Task: estimate the PBEsol result for tetragonal Co1 Mn3 Sn4 Y2 (P-4m2).
Answer: average DOS within approximately ±0.2 eV of the Fermi level 0.691 states/eV per atom, spin polarization near the Fermi level 1.61 % and maximum site-projected spin moment 2.868 Bohr magnetons

Q: What does PBEsol give for A15 Mo3Sn (Pm-3n)?
A: The ΔHf is 0.0 eV/atom.

Task: estimate the WC result for monoclinic Ag1 Ca2 S4 Sc1 (P2/m) (remark: doubtful: it includes the strain energy of another functional's geometry).
Answer: ΔHf -1.8 eV/atom

Q: What does r2SCAN give for orthorhombic Al4 Ca2 Cu1 Pt1 (Amm2)?
A: The average DOS within approximately ±0.2 eV of the Fermi level is 0.368 states/eV per atom, the G_Hill is 45.57 GPa, the modulus of elasticity (Hill average) is 110.1 GPa, the Poisson's ratio (Hill) is 0.208, the longitudinal wave speed cL in a polycrystal is 5.101 km s⁻¹ and the S-wave velocity of the polycrystalline material is 3.096 km s⁻¹.

Task: estimate the HSE12s result for trigonal Bi2 P2 Ti3 Zr1 (P3m1).
Answer: calculated VBM–CBM gap 0.0 eV

Q: What does PET-MAD-S 1.6 (machine-learned potential) give for tetragonal H7 Rb3 Si1 (P4/mbm)?
A: The ΔHf is -0.2 eV/atom.

Task: estimate the r2SCAN result for orthorhombic Au6 Lu1 Y1 (Pmm2) (uniaxial strain ∥ [001]: +0.75%).
Answer: cell volume per atom 19 Å³/atom

Task: estimate the PET-OMat-S (machine-learned potential) result for tetragonal Ag1 Au1 Cu2 In8 (I4/mmm).
Answer: ΔHf -0.1 eV/atom

Task: estimate the mTASK result for bcc Ar (Im-3m) (remark: doubtful).
Answer: hole eff. mass (directional harmonic avg.) 5.764 m₀

Q: What does HSEsol give for hexagonal Cu1 Ga1 Sr1 (P6_3/mmc)?
A: The cell volume per atom is 24 Å³/atom.

Q: What does r2SCAN give for CuFeBr2I2 (P1) (+1% biaxial strain in the (001) plane) (remark: doubtful)?
A: The CBM effective mass is 5.32 m₀.

Task: estimate the PBEsol+DMFT result for hexagonal Cr1 Mo1 N4 Nb2 (P-6m2).
Answer: maximum dynamically screened moment of a d shell in the paramagnetic state 0.724 Bohr magnetons, largest instantaneous d-shell magnetic moment 2.022 Bohr magnetons and quasiparticle mass renormalization 1.478

Task: estimate the r2SCAN result for trigonal F6 Rh1 Zn1 (P3).
Answer: cell volume per atom 12 Å³/atom

Q: What does r2SCAN give for α-Mg2C3?
A: The median optical transition energy is 5.121 eV.

Task: estimate the LAK result for Be2Ag4SiGeSe8 (Amm2) (remark: doubtful: it includes the strain energy of another functional's geometry).
Answer: ΔHf -0.4 eV/atom

Q: What does PET-OMat-S (machine-learned potential) give for RhPt3 (P4/nmm)?
A: The cell volume per atom is 15 Å³/atom.

Q: What does AM05 give for MnNi3Ga2 (P-3m1) (spins parallel)?
A: The cell volume per atom is 12 Å³/atom.

Task: estimate the r2SCAN result for orthorhombic Ge1 Pd1 Si1 Ti1 (Pmn2_1) (constrained to the TiNiGeSi lattice).
Answer: average nearest-neighbor distance 2.470 angstrom and mean distance between the palladium site and the 11 closest atoms 2.693 angstrom

Task: estimate the LDA result for rhombohedral I6 In1 Mn1 Sn1 Tl1 (R3).
Answer: cell volume per atom 36 Å³/atom

Task: estimate the MACE-MPA-0 (machine-learned potential) result for cubic Ca2Ge.
Answer: cell volume per atom 30 Å³/atom
Measurements on Ca2Ge (P63mc) find a volume of 31.39 Å³/atom (diffraction).

Q: What does MACE-MPA-0 (machine-learned potential) give for rhombohedral Co3 Mo3 Pt1 (R3m) (pressure: 8 GPa)?
A: The cell volume per atom is 13 Å³/atom.

Q: What does PBEsol give for Ba5YO6 (C2/m)?
A: The cell volume per atom is 19 Å³/atom.

Task: estimate the r2SCAN result for Pd5PbSb (P4/mmm).
Answer: cell volume per atom 18 Å³/atom

Q: What does HSE06 give for orthorhombic Mo9 Ti1 Zr2 (Immm)?
A: The average DOS within approximately ±0.4 eV of the Fermi level is 0.518 states/eV per atom.